Simulation summary

Experiment gives MgZnO2 (alloy, P63mc) a band gap of 4.5 eV (film). r²SCAN gives a neutral Zn vacancy (site 2 of 2) in MgZnO2 [Cmmm] (24-atom cell) (remark: doubtful: the moment doesn't fit the electron count, so bands are partly filled on this k-mesh) a theoretical widest gap near the Fermi level of 2.375 eV and a theoretical gap between filled and empty levels of 0.000 eV.
HSE gives the neutral V_In defect (11-fold site) in BaPt4In6 [P-6m2] (33-atom cell) a density of states within about 0.4 eV of the Fermi level of 0.325 states/eV per atom.
PBEsol+D4 gives the B1 NpS(001) surface (5.4 Å film) a density of states within about 0.2 eV of the Fermi level of 3.898 states/eV per atom, a spin polarisation near the Fermi level of 85.92 % and a largest spin moment on one atom of 3.438 μB.
GAM predicts that Cu2InSn [Pmc21] (remark: doubtful: it relaxed to a cell whose proportions differ from the given one's by over 8%) has a volume of 18.7 Å³ per atom.
r²SCAN gives RhNi3Ge4 [Pm] a lattice constant a of 5.383 Å, a lattice constant b of 3.423 Å and a lattice constant c of 5.990 Å.
PET-MAD-S 1.6 (machine-learned potential) gives LaAuCuPt [Cmc21] a bulk modulus of 93 GPa.
r²SCAN gives the Hf_Sc defect (10-fold site) in Sc2PdZn5 [P21/m] (1 in 8) a substitution energy of 0.52 eV.
BEEF-vdW predicts that the neutral V_Ni defect in MoNiB2 [P21/m] (32-atom cell) has a density of states within about 0.4 eV of the Fermi level of 0.322 states/eV per atom.
HSE predicts that RaS2 [C2/c] (remark: doubtful) has a mean electron mass of 0.43 electron masses.
HSE predicts that the (001) surface of KInS [Cmcm] (12.0 Å film) has a theoretical band gap of 1.26 eV.
r²SCAN gives a 2D sheet of γ-H4NBr [P4/nmm] (1 layer) an electron affinity of 1.89 eV.
GGA-PBEsol gives Zr6Fe3Al8Ni [P-1] (far pair) (remark: not the ground state; doubtful: the cells may be in different spin or electronic states, so their differences needn't come from the stated change) a spin polarisation near the Fermi level of -2.20 %.
r²SCAN predicts that the neutral V_Mo defect (site 2 of 4) in NbMo15 [Pm-3m] (32-atom cell, Mo-rich) has a defect formation energy of 3.30 eV.
HSE gives the Ga2V2O7(010) surface [C2/m] (12.8 Å film) a net moment of 0.18 μB per atom.
r²SCAN gives In substituting for Ta (7-fold site) in Ta3B4 [Immm] (1 in 15) a lattice constant a of 3.119 Å, a lattice constant b of 3.312 Å, a lattice constant c of 14.09 Å, a mean distance from the doped site to its 7 nearest neighbours of 2.504 Å and a change in volume per atom of 0.937 %.
HSE predicts that the Hf_In defect in chalcopyrite CuInSe2 [I-42d] (1 in 8) (remark: doubtful: it includes the strain energy of another functional's geometry) has a substitution energy of -0.11 eV.
r²SCAN+SOC gives the SrAu2Cu(10-10) surface [R-3m] (10.2 Å film) (remark: doubtful: it includes the strain energy of another functional's geometry) a surface energy of 1.01 J/m².
r²SCAN predicts that the Y3PdIn2Al3(10-10) surface [P-62m] (6.2 Å film) has a mean distance to the nearest neighbour of 2.797 Å, a distance between the film's outermost nuclei of 4.841 Å and a shortest distance between two atoms of 2.704 Å.
OFR2 gives the Ba3CrN3(0001) surface [P63/m] (13.5 Å film) a density of states within about 0.2 eV of the Fermi level of 0.256 states/eV per atom.
r²SCAN predicts that NaYP2S6 [P-1] has a lattice constant a of 6.935 Å, a lattice constant b of 7.162 Å and a lattice constant c of 9.175 Å.
BLYP gives a neutral Si vacancy in Ta5Ga2Si [Fmmm] (32-atom cell) a density of states within about 0.4 eV of the Fermi level of 0.574 states/eV per atom.
r²SCAN+D3(BJ)-ATM gives Sc2AgAuAl2 [P3] a theoretical band gap of 0.00 eV.
HSE gives CaO2 [Immm] a theoretical band gap of 4.25 eV.
r²SCAN gives the neutral V_Ge defect in BaRuIrGe2 [I-4m2] (25-atom cell, from the pure elements) a defect formation energy of 3.85 eV.